First-principles data

formula  space group  case  functional  remark  result  observed
orthorhombic InGa2As3  Imm2  -  HSE06  -  computed energy band gap 0.94 eV  -
MgSO4  Cmcm  -  DD-r2SCANH  -  computed energy band gap 10.42 eV  -
SrSi  Pnma  -  r2SCAN  -  N(E) within ~0.2 eV of E_F 0.251 states/eV per atom  -
tetragonal Ta2VC3  P4/mmm  -  PBEsol  -  formation energy per atom -0.59 eV per atom  -
tetragonal CaCuMnGe2  I-4m2  -  LAK  -  magnetization M 0.79 μB per atom  -
trigonal ordered GeS1.5Te0.5  P3m1  -  r2SCAN+rVV10  without LO-TO splitting  top zone-centre optical mode 395 cm⁻¹  -
rhombohedral ordered Cd0.5Zn0.5Al0.5In1.5O4  R3m  -  LDA  -  formation energy per atom -1.98 eV per atom  -
tetragonal Mg2Y3Sc  P4/mmm  -  PET-OMAD-S (machine-learned potential)  -  bulk modulus B 41 GPa  -
trigonal Hf2As2Se  P-3m1  -  AM05  -  N(E) within ~0.2 eV of E_F 0.050 states/eV per atom  -
orthorhombic TaB  Cmcm  -0.75% uniaxial strain along [001]  r2SCAN  -  a-axis lattice constant 3.285 Å; cell length b 8.697 Å; cell parameter along the c axis 3.132 Å; calculated density 14.24 g/cc; average distance from each atom to its closest neighbor 2.133 Å; minimum first-shell coordination distance d_min of Ta 2.389 Å  TaB (Cmcm): a = 3.276, b = 8.669, c = 3.157 Å (diffraction, on the paper's own axes); unstrained TaB (Cmcm): density = 14 g/cm³ (ceramic, bulk density)
FeGa  Cmcm  -  MACE-MPA-0 (machine-learned potential)  not the ground state; doubtful: it relaxed to a cell whose proportions differ from the given one's by over 8%  formation energy per atom -0.01 eV per atom  -
SbN9  R-3  at 6 GPa  r2SCAN+D3(BJ)  -  lowest zone-center optical phonon frequency (negative if imaginary) 80.54 cm⁻¹  -
SrIn3  R-3m  -  PBEsol  -  formation energy per atom -0.29 eV per atom  -
trigonal LaYO3  P-3m1  +2% uniaxial strain along [0001], other dimensions held  PBEsol  -  strain energy E_s 2.460 meV/atom; uniaxial stress (+ tensile, − compressive) 3.005 GPa  -
rhombohedral SrCaZrPbO6  R3  -0.8% uniaxial strain along [1-100]  HSE06  -  computed energy band gap 3.93 eV  -
monoclinic CaPb4Se2S3  C2/m  -  PBEsol  doubtful  average high-frequency dielectric constant 14.69; zero-frequency electronic refractive index (directional average) 3.832  -
orthorhombic Nb2CuSi2  Immm  -  HSE06  -  lowest zone-center optical phonon frequency (negative if imaginary) 133.0 cm⁻¹  -
orthorhombic Sr3Fe2O5  Immm  -  r2SCAN  -  maximum first-shell bond length around iron 1.989 Å  -
tetragonal IrPt2Sn  P4/mmm  -  PBEsol  -  lowest zone-center optical phonon frequency (negative if imaginary) 96.99 cm⁻¹  -
tetragonal Au2CdGeTe4  I-42m  -  PBEsol  -  average volume per atom 30.9 A^3/atom  -
Ir2Au  I4/mmm  -  HSE06  -  N(E) within ~0.2 eV of E_F 0.591 states/eV per atom; mean Fermi speed 5.122 10⁵ m/s  -
tetragonal CuAgSn  P4/nmm  on the lattice of CuInSn  BEEF-vdW  -  N(E) within ~0.2 eV of E_F 0.450 states/eV per atom  -
cubic Sc3InO  Pm-3m  -  mBEEF  -  average volume per atom 17.8 A^3/atom  -
hexagonal ordered Ba0.25Sr0.75O  P63/mmc  -  r2SCAN  -  average lattice thermal conductivity at room temperature 3.790 W/(m·K); basal-plane (⊥ c) lattice thermal conductivity at room temperature 3.374 W/(m·K); lattice thermal conductivity in the c direction at room temperature 4.620 W/(m·K); Tr(κ_L)/3 at room temperature with zero isotopic mass variance 3.797 W/(m·K)  -